Calculated properties

| Crystal | Symmetry | Case | Method | Remark | Computed minimum vertical band gap [eV] | experiment |
|---|---|---|---|---|---|---|
| Li2MgZrO4(100) slab | I-4m2 | film thickness 10.5 Å | PBEsol | - | 3.115 | - |
| barium hydride (BaH2) | Pnma | (010) facet, film thickness 8.2 Å | PBE | - | 2.677 | - |
| Ga3AlN3P | Cm | - | r2SCAN | - | 0.454 | - |
| WSeTe | R3m | nanosheet, 1L | B3LYP | - | 2.419 | - |
| InAl2P2As | P3m1 | (11-20) surface, 6.0 Å film | LDA | - | 0.520 | - |
| sodium carbide (NaC) | I41/acd | (110) facet, film thickness 12.0 Å | HSE06@PBE | - | 4.427 | - |
| perovskite barium zirconium sulfide | - | - | HSE06@PBE | - | 2.035 | band gap 1.78 eV (powder, diffuse reflectance) |
| rhombohedral antimony(0001) slab | - | film thickness 3.7 Å | PBE+D3(BJ) | - | 1.056 | - |
| WMoO6 | Pm | sheet, 2 layers | HSE06@PBE | - | 3.319 | - |
| LiSbO2 | P4mm | nanosheet, 2 monolayers | HSE06@PBE | - | 3.242 | - |
| GeSb2Se2Te2 | R3m | sheet, 1 layer | LDA | doubtful: the gap is so narrow that the bands may be crossed or inverted | 0.333 | - |
| tantalum pentoxide (Ta2O5) | Cmmm | (010) facet, film thickness 6.5 Å | r²SCAN+rVV10 | - | 3.500 | bulk Ta2O5 (Amm2): band gap 4.0 eV (powder, diffuse reflectance) |
| β-gallium(II) sulfide | P63/mmc | nanosheet, 1L | LDA | - | 2.676 | bulk GaS (hexagonal, P63/mmc): smallest direct gap 3.05 eV |
| CSi3 | P3m1 | (11-20) surface, 6.7 Å film | PBEsol | doubtful: the gap is so narrow that the bands may be crossed or inverted | 0.447 | - |
| alpha-quartz SiO2 | P3221 | (0001) surface, 9.1 Å film | HSE06@PBE | - | 5.682 | bulk SiO2 (P42/mnm): optical gap 8.75 eV (single crystal, 290 K, optical absorption threshold) |
| indium monotelluride (InTe) | R3m | nanosheet, 1L | vdW-DF | - | 1.226 | InTe (P63/mmc): band gap 1.8 eV (film, 2 layers, scanning tunnelling spectroscopy) |
| In2GaP3 | I-4m2 | - | SCAN | - | 1.209 | - |
| PbSb2O6-type strontium metaantimonate(11-20) slab | P-31m | film thickness 10.7 Å | HSE06 | - | 3.581 | - |
| MgCdS2(11-20) slab | P3m1 | film thickness 10.2 Å | HSE06@PBE | - | 3.316 | - |
| ZrGeO4 | I-4m2 | (100) surface, 7.7 Å film | optB86b-vdW | - | 2.914 | - |
| chalcopyrite lithium indium telluride(110) slab | - | film thickness 13.8 Å | HSE06@PBE | - | 2.313 | bulk LiInTe2 (chalcopyrite, I-42d): band gap 1.46 eV |
| InAlN2(11-20) slab | P3m1 | film thickness 8.3 Å | HSE06@PBE | - | 2.099 | Al0.5In0.5N (alloy, wurtzite, P63mc): optical gap 2.56 eV (film, sputtered on sapphire, degenerate n-type 10^20-10^21 cm-3, Burstein-Moss shifted) |
| In5P4As(100) slab | Imm2 | film thickness 4.2 Å | HSE06@PBE | - | 2.370 | - |
| Ga2Al3P2As3(100) slab | Imm2 | film thickness 5.9 Å | PBEsol | doubtful: the gap is so narrow that the bands may be crossed or inverted | 0.543 | - |
| zinc-blende silicon carbide(110) slab | - | 7.7 Å film with H-terminated surfaces | HSE06 | - | 3.156 | bulk SiC (3C, F-43m): smallest direct gap 6.0 eV (298 K) |
| CaMgSi | - | (010) film, about 9 Å thick | WC | - | 0.392 | - |
| 2H-MoTe2 | P63/mmc | sheet, 2 layers | LDA | - | 1.080 | MoTe2 (P63/mmc): smallest direct gap 1.06 eV (roughly, as the A exciton's energy, at an unstated temperature, by spectroscopic ellipsometry, on exfoliated multilayer flakes) |
| Hf3S5Te | R3 | sheet, 1 layer | HSE06@PBE | - | 2.284 | - |
| Ga3AlN4 | P3m1 | (11-20) surface, 8.0 Å film | GLLB-SC | - | 3.675 | Ga3AlN4 (alloy, P63mc): band gap 3.95 eV (film, 106 nm, 300 K, spectroscopic ellipsometry) |
| rock-salt BaS | Fm-3m | - | HSE06 | - | 3.252 | smallest direct gap 3.94 eV (NaCl type, single crystal, 2 K, direct gap at X point) |
| Cd2SSe | Pmn21 | - | PBE | - | 0.883 | - |
| BiSbSe2Te | C2/m | - | HSEsol | - | 0.528 | BiSbSe2Te (alloy, R-3m): band gap 0.26 eV (5 K, onset of infrared transmittance) |